{"compound": "Na3Y4AgSe6S2", "space_group": "P2/m", "method": "r²SCAN", "atomic volume [Å³/atom]": 25.0}
{"compound": "Co47BeSi23B", "space_group": "Pm", "method": "r²SCAN", "atomic volume [Å³/atom]": 10.3}
{"compound": "Mg2P2Se6", "space_group": "R-3", "method": "HSE06", "atomic volume [Å³/atom]": 26.9, "measured": "volume 23.91 Å³/atom (diffraction)"}
{"compound": "Y4Ge2N", "space_group": "I4/mmm", "method": "r²SCAN", "atomic volume [Å³/atom]": 22.8}
{"compound": "Ba2Fe2SiO7", "space_group": "P21", "method": "r2SCAN+U", "atomic volume [Å³/atom]": 15.8}
{"compound": "CaNiPd4Zn4", "space_group": "P4/m", "method": "r²SCAN", "atomic volume [Å³/atom]": 14.8}
{"compound": "K2Ca(HF2)4", "space_group": "P4/nnc", "method": "r²SCAN", "atomic volume [Å³/atom]": 12.4}
{"compound": "InAs", "space_group": "P42/mnm", "method": "r2SCAN+rVV10", "atomic volume [Å³/atom]": 29.6, "measured": "InAs (F-43m): volume 27.79 Å³/atom (diffraction)"}
{"compound": "RbAlW2O8", "space_group": "P-3m1", "method": "r²SCAN", "atomic volume [Å³/atom]": 16.8}
{"compound": "Sc3IrIn5", "space_group": "P-62m", "method": "r²SCAN", "atomic volume [Å³/atom]": 22.0}
{"compound": "CuPb2Bi2", "space_group": "P4/mnc", "system": "spin polarisation off", "method": "r²SCAN", "atomic volume [Å³/atom]": 27.9}
{"compound": "Mn2Co2GeSi", "space_group": "P4mm", "method": "r²SCAN", "atomic volume [Å³/atom]": 13.2}